Computed values

[r2SCAN+rVV10] CeAsS (Pnma), (211) surface: vacuum work function = 3.20 eV
[r2SCAN meta-GGA] Dy4Ni3Ge (Pmm2) (remark: 4f moments left out): total magnetic moment per atom = 0.00 μ_B/atom
[RPBE] NdAg6Zn6 (Immm, orthorhombic), (010) surface plane (remark: on the NdAg2Zn2 side of (010), next to Ag, Nd and Zn): dissociation barrier of adsorbed O2 (RPBE) = 0.23 eV, RPBE energy of O2 fragments coadsorbed on neighboring sites = -5.62 eV, transition-state energy ETS for dissociative adsorption of O2 with the RPBE functional = -2.268 eV
[r2SCAN+rVV10] Ba3Bi4 (Fdd2): E_form = -0.97 eV atom⁻¹
[r2SCAN meta-GGA] TaRu3 (P-6m2, hexagonal), (20-23) surface plane: surface energy = 2.74 J/m2
[HSE06+D3] BiGa3(NO2)4(NO3)16 (I-4, tetragonal): computed bandgap energy = 3.83 eV
[r2SCAN meta-GGA] Zr3Sn4Sb2 (C2, monoclinic): volume per atom = 22.8 Å3/atom
[r2SCAN meta-GGA] CoIr (P-6m2), (0001) surface: surface energy = 2.22 J/m2
[r2SCAN+U+rVV10] Ni2SbAsO6 (P-1): total magnetic moment per atom = 0.00 μ_B/atom
[r2SCAN meta-GGA] AcAg (Pm-3m, cubic), (321) surface plane: vacuum work function = 2.73 eV
[r2SCAN meta-GGA] CsCl-type LaCd (Pm-3m): shear modulus G = 18 GPa, E-modulus = 49 GPa
[r2SCAN meta-GGA] Rh2Al5 (P6_3/mmc, hexagonal), neutral aluminum vacancy: total magnetic moment difference (cell with one vacancy minus perfect cell) = 0.00 Bohr magnetons
[r2SCAN meta-GGA] RuCuGa2 (Fm-3m, cubic): mass density = 9.45 g/cm3, decomposition energy (negative if stable) = 196 meV per atom, E_coh = 4.10 eV atom⁻¹, Fermi-level density of states = 0.44 per eV per atom
[r2SCAN+rVV10] CsTmCdTe3 (Cmcm, orthorhombic): shear modulus G = 15 GPa, E-modulus = 37 GPa
[r2SCAN meta-GGA] Sc3AlN (Pm-3m): bulk modulus B0 = 116 GPa
[r2SCAN meta-GGA] MgTi2O2(PO4)2 (P2_1/c, monoclinic): total magnetic moment per atom = 0.00 μ_B/atom
[HSE06 hybrid DFT] ZrP2O7 (Pnnm): computed bandgap energy = 6.08 eV
[r2SCAN meta-GGA] Nb4AlC3 MAX phase: shear modulus G = 154 GPa, E-modulus = 376 GPa; vs expt.: shear modulus 127 GPa, Young's modulus 306 GPa
[the study of a defect (r2SCAN, against HSE06's band edges)] AgCuHgGeTe4 (I-4, tetragonal), nitrogen at an interstitial site: E_form (mid-gap Fermi level, growth conditions favoring the defect) = 3.58 eV, midgap interstitial formation energy E_form relative to the elemental phase = 2.55 eV
[the study of adsorption in HSE06 (starting from r2SCAN's structures)] yuanjiangite (AuSn), (10-10) surface plane: adsorption energy E_ads of OH calculated with the HSE06 hybrid functional = 0.05 eV, HSE06 ΔE_ads(O) = 1.27 eV, ΔE_ads(O) − ΔE_ads(OH) (HSE06) = 1.23 eV
[r2SCAN meta-GGA] HfTaGe (I4/mmm, tetragonal): total magnetic moment per atom = 0.00 μ_B/atom
[r2SCANh] Y27BN26 (Fm-3m): volume per atom = 14.8 Å3/atom
[r2SCAN meta-GGA] BaCoSi2 (Cmcm, orthorhombic), (010) surface plane: r2SCAN molecular adsorption energy of H2O = -0.72 eV
[r2SCAN meta-GGA] ScNi2Ge (P6_3/mmc, hexagonal): mass density = 6.91 g/cm3, decomposition energy (negative if stable) = 25 meV per atom, E_coh = 4.93 eV atom⁻¹, Fermi-level density of states = 0.50 per eV per atom